Computed values

La2MnTiO6 (P21/c)
functional: Boltzmann equation in r2SCAN+U
coherence fraction κ_C/κ_L at 300 K (r2SCAN+U, BTE): 13.95 %
mean phonon Γ/ω at 300 K (r2SCAN+U BTE): 3.58 %

CuGeO3 (R-3)
functional: r2SCAN+U
ρ_calc: 3.58 g cm⁻³
signed distance to the hull of all other phases (positive above): 42 meV per atom
experiment: CuGeO3 (Pmma): density = 5.11 g/cm³

Zr3GeO8 (I-42m)
functional: an optimally tuned hybrid (PBE-based)
tuned short-range Hartree–Fock exchange fraction: 24.3 %
⟨r²⟩ − ⟨r⟩² of the Wannier function used for tuning: 1.18 Å²

lanthanum gallium telluride (LaGaTe2) (Pmc2_1)
functional: HSE06
E_f: -1.2 eV atom⁻¹

dysprosium hafnium sulfide (Dy2HfS5) (Pnma), (011) slab
functional: r²SCAN
specific surface energy: 0.7 J/m^2

magnesium cadmium telluride (MgCdTe2) (P-4m2)
functional: r2SCAN's bands fitted to HSE06's (with spin-orbit coupling)
band gap used in the calculation (HSE06 with spin-orbit coupling): 2.09 eV

calcium aluminum oxide (CaAl2O4) (Fd-3m)
functional: r²SCAN
BTE-calculated LTC along the a axis at 300 K using r2SCAN: 7.70 W/(m K)
r2SCAN lattice thermal conductivity κ_L in the b direction at 300 K from the phonon Boltzmann equation: 7.70 W/(m K)
lattice thermal conductivity κ_L in the c direction at 300 K from the phonon BTE with the r2SCAN functional: 7.70 W/(m K)
MFP below which phonons contribute 50% of κ_lat at 300 K (r²SCAN, BTE): 19.5 nm
average lattice thermal conductivity κ_L at 300 K without isotope scattering (Boltzmann transport equation, r2SCAN): 7.72 W/(m K)
four-phonon (4ph) share of scattering among the phonons responsible for heat transport at 300 K from the Peierls–Boltzmann equation in r2SCAN: 3.0 %

zinc manganese oxide (ZnMn2O4) (I4_1/amd)
functional: Boltzmann equation in r2SCAN
fraction of the phonon thermal conductivity carried by interband tunneling at 300 K (r2SCAN BTE): 2.72 %
⟨Γ/ω⟩ (phonon BTE, r2SCAN, 300 K): 1.53 %

magnesium zirconium oxide (MgZrO3) (R3c)
functional: r2SCAN+rVV10
magnetic moment per atom: 0.0 Bohr magnetons per atom

β-GaS
functional: HSE06+D3
theoretical E_g: 2.2 eV
experiment: band gap = 2.55 eV (derivative of transmittance and reflectance spectra)

manganese indium germanide (Mn2In2Ge) (P-3m1), (11-20) slab
functional: r²SCAN
specific surface energy: 0.8 J/m^2

gallium niobium oxide (GaNbO4) (C2/m), gap: HSE06, wavelength: 589, pitch: 265, height: 471
functional: Meep, on r2SCAN with the gap of HSE06
efficiency η of a metalens zone (λ = 589 nm): 56.6 %

cobalt aluminum silicide (Co3Al2Si) (P-3m1)
functional: r²SCAN
mean energy for a set of vacant lattice sites: 1.08 eV

SrCaTl (Pnma), (112) surface
functional: PBEsol
specific surface energy: 0.6 J/m^2

AgGe2As3 (Cc)
functional: r²SCAN
minimum Grüneisen parameter of zone-center modes above 50 cm⁻¹: -1.47
Gruneisen parameter of the highest-frequency Gamma-point phonon: 1.42
dω/dP of the highest-frequency Γ-point mode: 6.08 cm⁻¹ per GPa
frequency of the highest optical mode at q = 0 neglecting LO–TO splitting: 275 1/cm
pressure coefficient of the highest-frequency Raman mode: 6.08 cm⁻¹ per GPa
bulk modulus from hydrostatic compression: 64 GPa

hafnium telluride (HfTe) (P-6m2)
functional: r²SCAN
atomic volume: 23 A^3/atom

NdCoRuSi2 (I-4m2)
functional: r²SCAN
E_f: -0.8 eV atom⁻¹

strontium copper zinc oxide (Sr9Cu2Zn4O14) (C2/m)
functional: DD-r2SCANH with spin-orbit coupling
difference between the lowest direct and fundamental band gaps (E_dir − E_g) in DD-r2SCANH: 0.13 eV

copper beryllium tin telluride (Cu2BeSnTe4) (I-4)
functional: HSE06+D3
theoretical E_g: 0.9 eV

Ca3Se2S (Cc)
functional: Boltzmann equation in r2SCAN+rVV10
κ_L,max/κ_L,min at 300 K (r2SCAN, BTE): 1.16
smallest eigenvalue of the κ_L tensor at 300 K (r2SCAN-BTE): 2.69 W/(m K)
⟨Γ/ω⟩ (phonon BTE, r2SCAN, 300 K): 1.74 %
direction-averaged lattice thermal conductivity κ_L at 300 K from dispersion-corrected r2SCAN: 2.94 W/(m K)

HAsO3 (P21/c)
functional: HSE06
theoretical smallest direct gap: 6.07 eV
ρ_calc: 3.05 g cm⁻³
signed distance to the hull of all other phases (positive above): 11 meV per atom

magnesium mercury telluride (MgHg2Te3) (Cc)
functional: r²SCAN
E_f: -0.5 eV atom⁻¹

NaFeSnO4 (Pmc21)
functional: Boltzmann equation in r2SCAN+U
remark: without scattering by spins
κ_L,max/κ_L,min (r2SCAN+U, 300 K): 2.65
smallest principal value of the r2SCAN+U lattice thermal conductivity tensor at 300 K: 4.38 W/(m K)
r2SCAN+U BTE lattice thermal conductivity κ_lat at 300 K, averaged over x, y and z: 6.82 W/(m K)

Nb4CoP (P4/mcc)
functional: r²SCAN
E_f: -0.5 eV atom⁻¹

lanthanum silver antimonide (LaAg2Sb2) (P4/nmm), (100) slab
functional: r2SCAN+rVV10
specific surface energy: 0.6 J/m^2

intermetallic Sr3ZnAl4 (P6_3mc), spin-orbit: if heavy
functional: r²SCAN
phonon-limited resistivity at 300 K along the most conductive direction (r2SCAN, with any spin-orbit correction): 37.97 μΩ-cm
resistivity anisotropy ρ_max/ρ_min (r2SCAN, with any spin-orbit correction): 1.50
r2SCAN Ziman electron-phonon resistivity at 77 K, SOC-corrected where applicable: 6.61 μΩ-cm
temperature coefficient of the phonon-limited resistivity at 300 K (r2SCAN, with any spin-orbit correction): 0.365 % per K
electron transport relaxation time τ_tr at 300 K (Drude model, r2SCAN, incl. any SOC correction): 11.4 fs
plasma energy ħω_p calculated with r2SCAN, including any SOC shift: 3.18 eV

vanadium oxide (V25O32) (P1)
functional: r2SCAN+U
maximum local magnetic moment: 2.12 μ_B
μ_0M_s: 0.00 T
magnetic energy difference ΔE = E_other − E_FM (lowest-energy other order): -125 meV per magnetic atom

perovskite YVO3 (Pnma)
functional: r²SCAN
rigidity modulus: 92 GPa
modulus of elasticity in tension: 239 GPa

yttrium indium nitride (Y4InN3) (P6_3/mmc), (0001) slab
functional: r²SCAN
specific surface energy: 1.5 J/m^2

intermetallic Li2Pd3Au7 (Fmmm)
functional: r2SCAN+rVV10
atomic volume: 16 A^3/atom

Sr4ZrO6 (R-3c)
functional: r²SCAN
magnetic moment per atom: 0.0 Bohr magnetons per atom

TaGe2 (P6222)
functional: the Boltzmann equation for a metal (r2SCAN, scaled by Ziman's formula, with PBEsol's spin-orbit correction)
r2SCAN Ziman electron-phonon resistivity at 77 K, SOC-corrected where applicable: 6.86 μΩ-cm